First-principles data

* Pd9In2Ga [#123]: r2SCAN shear modulus G 37.3 GPa, Young's modulus E 104 GPa, Poisson ratio (ν) 0.40, D_calc 11.2 g/cm3, inverse volume compressibility 165 GPa, universal anisotropy index A^U 3.7
* Co(C2H8N2)(C2O4) [P-1]: r2SCAN+rVV10 shear modulus G 15.4 GPa, Young's modulus E 40.4 GPa, Poisson ratio (ν) 0.31, D_calc 2.16 g/cm3, inverse volume compressibility 27.1 GPa, universal anisotropy index A^U 8.6
* Sm2Ni2In [#65]: r2SCAN shear modulus G 34.5 GPa, Young's modulus E 90.2 GPa, Poisson ratio (ν) 0.31, D_calc 8.34 g/cm3, inverse volume compressibility 78.7 GPa, universal anisotropy index A^U 0.76
* La4N [#221]: r2SCAN+rVV10 shear modulus G 27.2 GPa, Young's modulus E 68.5 GPa, Poisson ratio (ν) 0.26, D_calc 6.65 g/cm3, inverse volume compressibility 47.3 GPa, universal anisotropy index A^U 0.02
* MgRhAu [#8]: r2SCAN shear modulus G 50.6 GPa, Young's modulus E 136 GPa, Poisson ratio (ν) 0.34, D_calc 11.4 g/cm3, inverse volume compressibility 142 GPa, universal anisotropy index A^U 1.6
* SrZnPF [#129]: r2SCAN shear modulus G 38.2 GPa, Young's modulus E 95.9 GPa, Poisson ratio (ν) 0.26, D_calc 4.64 g/cm3, inverse volume compressibility 64.8 GPa, universal anisotropy index A^U 0.35
* C6H14Cl3N2NaO8 [P-1]: r2SCAN+rVV10 shear modulus G 6.7 GPa, Young's modulus E 18.1 GPa, Poisson ratio (ν) 0.35, D_calc 1.74 g/cm3, inverse volume compressibility 19.7 GPa, universal anisotropy index A^U 4.8
* KEuP4O12 [#14]: r2SCAN shear modulus G 32.4 GPa, Young's modulus E 81.7 GPa, Poisson ratio (ν) 0.26, D_calc 3.45 g/cm3, inverse volume compressibility 54.9 GPa, universal anisotropy index A^U 0.82
* tin telluride [#160]: r2SCAN+rVV10 shear modulus G 24.4 GPa, Young's modulus E 60.0 GPa, Poisson ratio (ν) 0.23, D_calc 6.40 g/cm3, inverse volume compressibility 35.9 GPa, universal anisotropy index A^U 2.7; vs observed: SnTe (Fm-3m): shear modulus 20.8 GPa (isotropic average of measured elastic constants), Young's modulus 51.2 GPa (ultrasonic pulse echo), Poisson's ratio 0.267 (isotropic average of measured elastic constants), density 6.445 g/cm³ (single crystal, 300 K); SnTe (cubic, Fm-3m): bulk modulus 43.3 GPa (single crystal, 250 K, from single-crystal elastic constants)
* Nb3V2W3 [Immm]: r2SCAN shear modulus G 81.1 GPa, Young's modulus E 217 GPa, Poisson ratio (ν) 0.34, D_calc 12.1 g/cm3, inverse volume compressibility 225 GPa, universal anisotropy index A^U 0.24
* BaFe2F8 [#5]: r2SCAN+U shear modulus G 29.9 GPa, Young's modulus E 77.6 GPa, Poisson ratio (ν) 0.29, D_calc 4.35 g/cm3, inverse volume compressibility 61.4 GPa, universal anisotropy index A^U 0.86
* HfCuZn11 [C2/m]: r2SCAN shear modulus G 65.7 GPa, Young's modulus E 165 GPa, Poisson ratio (ν) 0.26, D_calc 8.63 g/cm3, inverse volume compressibility 113 GPa, universal anisotropy index A^U 0.24
* Ta6IrSb [#200]: r2SCAN shear modulus G 98.6 GPa, Young's modulus E 258 GPa, Poisson ratio (ν) 0.31, D_calc 16.4 g/cm3, inverse volume compressibility 223 GPa, universal anisotropy index A^U 0.48
* LaPd2F11 [#140]: r2SCAN shear modulus G 33.8 GPa, Young's modulus E 88.4 GPa, Poisson ratio (ν) 0.31, D_calc 4.50 g/cm3, inverse volume compressibility 76.4 GPa, universal anisotropy index A^U 0.56
* MnGaIrO6 [C2/c]: r2SCAN+U shear modulus G 84.7 GPa, Young's modulus E 214 GPa, Poisson ratio (ν) 0.26, D_calc 7.39 g/cm3, inverse volume compressibility 133 GPa, universal anisotropy index A^U 0.74
* KVTeO5 [P21/c]: r2SCAN shear modulus G 21.6 GPa, Young's modulus E 53.3 GPa, Poisson ratio (ν) 0.24, D_calc 4.01 g/cm3, inverse volume compressibility 29.6 GPa, universal anisotropy index A^U 1.3
* Ti6CON [#102]: r2SCAN shear modulus G 106 GPa, Young's modulus E 271 GPa, Poisson ratio (ν) 0.28, D_calc 4.86 g/cm3, inverse volume compressibility 202 GPa, universal anisotropy index A^U 1.9
* α-manganese sulfate: r2SCAN+U shear modulus G 36.9 GPa, Young's modulus E 93.7 GPa, Poisson ratio (ν) 0.27, D_calc 3.44 g/cm3, inverse volume compressibility 63.7 GPa, universal anisotropy index A^U 0.49; vs observed: density 3.47 g/cm³ (α, X-ray density, from lattice constants)
* SrMg2Ag2Ga2 [#166]: r2SCAN shear modulus G 22.9 GPa, Young's modulus E 58.8 GPa, Poisson ratio (ν) 0.28, D_calc 5.24 g/cm3, inverse volume compressibility 41.9 GPa, universal anisotropy index A^U 1.6
* M'-type terbium tantalate: r2SCAN shear modulus G 78.3 GPa, Young's modulus E 203 GPa, Poisson ratio (ν) 0.30, D_calc 9.05 g/cm3, inverse volume compressibility 161 GPa, universal anisotropy index A^U 0.27
* KBrF6 [R-3m]: r2SCAN shear modulus G 9.5 GPa, Young's modulus E 24.7 GPa, Poisson ratio (ν) 0.30, D_calc 3.20 g/cm3, inverse volume compressibility 20.9 GPa, universal anisotropy index A^U 0.56
* CoRh2Te4 [#12]: r2SCAN shear modulus G 39.6 GPa, Young's modulus E 99.8 GPa, Poisson ratio (ν) 0.26, D_calc 8.35 g/cm3, inverse volume compressibility 67.5 GPa, universal anisotropy index A^U 0.59
* ScHfIrCu [#216]: r2SCAN shear modulus G 54.3 GPa, Young's modulus E 146 GPa, Poisson ratio (ν) 0.35, D_calc 11.7 g/cm3, inverse volume compressibility 158 GPa, universal anisotropy index A^U 0.48
* La3NiSi3 [#44]: r2SCAN shear modulus G 33.9 GPa, Young's modulus E 87.5 GPa, Poisson ratio (ν) 0.29, D_calc 5.63 g/cm3, inverse volume compressibility 70.1 GPa, universal anisotropy index A^U 0.40
* Sr3Zn3Al8 [#71]: r2SCAN shear modulus G 34.6 GPa, Young's modulus E 85.8 GPa, Poisson ratio (ν) 0.24, D_calc 3.76 g/cm3, inverse volume compressibility 54.6 GPa, universal anisotropy index A^U 0.56
* calcium copper selenite [#15]: r2SCAN shear modulus G 27.0 GPa, Young's modulus E 70.1 GPa, Poisson ratio (ν) 0.30, D_calc 4.19 g/cm3, inverse volume compressibility 53.1 GPa, universal anisotropy index A^U 1.6
* Ca7In3N2 [#65]: r2SCAN shear modulus G 33.8 GPa, Young's modulus E 82.2 GPa, Poisson ratio (ν) 0.22, D_calc 3.68 g/cm3, inverse volume compressibility 47.8 GPa, universal anisotropy index A^U 0.59
* Fe6Ga [R-3m]: r2SCAN shear modulus G 71.3 GPa, Young's modulus E 188 GPa, Poisson ratio (ν) 0.32, D_calc 8.06 g/cm3, inverse volume compressibility 171 GPa, universal anisotropy index A^U 2.5
* gallium(III) telluride [#14]: r2SCAN+rVV10 shear modulus G 9.9 GPa, Young's modulus E 25.3 GPa, Poisson ratio (ν) 0.28, D_calc 5.30 g/cm3, inverse volume compressibility 17.9 GPa, universal anisotropy index A^U 2.4; vs observed: Ga2Te3 (α, F-43m): density 5.57 g/cm³ (300 K)
* rubidium iodate [#160]: r2SCAN shear modulus G 16.7 GPa, Young's modulus E 41.3 GPa, Poisson ratio (ν) 0.24, D_calc 4.61 g/cm3, inverse volume compressibility 26.2 GPa, universal anisotropy index A^U 0.16; vs observed: density 4.56 g/cm³
* RbCr3O8 [#12]: r2SCAN+U shear modulus G 20.4 GPa, Young's modulus E 50.4 GPa, Poisson ratio (ν) 0.24, D_calc 3.28 g/cm3, inverse volume compressibility 24.8 GPa, universal anisotropy index A^U 1.7
* ScIn3S6 [#146]: r2SCAN shear modulus G 29.6 GPa, Young's modulus E 79.5 GPa, Poisson ratio (ν) 0.34, D_calc 4.38 g/cm3, inverse volume compressibility 84.1 GPa, universal anisotropy index A^U 0.15